{"formula": "ordered Mg0.2Zn0.8Te", "sg": "#156", "case": "start: r²SCAN", "xc": "G0W0 from r2SCAN", "G0W0-corrected r2SCAN minimum direct band gap [eV]": 2.49, "smallest vertical gap minus band gap by single-shot GW on r2SCAN orbitals [eV]": 0.00}
{"formula": "BaTe4O9", "sg": "#15", "case": "start: r²SCAN", "xc": "G0W0 from r2SCAN", "G0W0-corrected r2SCAN minimum direct band gap [eV]": 5.07, "smallest vertical gap minus band gap by single-shot GW on r2SCAN orbitals [eV]": 0.11}
{"formula": "SrGa4O7", "sg": "C2/c", "case": "start: r²SCAN", "xc": "G0W0 from r2SCAN", "G0W0-corrected r2SCAN minimum direct band gap [eV]": 5.30, "smallest vertical gap minus band gap by single-shot GW on r2SCAN orbitals [eV]": 0.02}
{"formula": "Ba2YGaTe5", "sg": "#36", "case": "start: r²SCAN", "xc": "G0W0 from r2SCAN", "G0W0-corrected r2SCAN minimum direct band gap [eV]": 1.48, "smallest vertical gap minus band gap by single-shot GW on r2SCAN orbitals [eV]": 0.00, "measured": "band gap = 1.08 eV (powder, diffuse reflectance)"}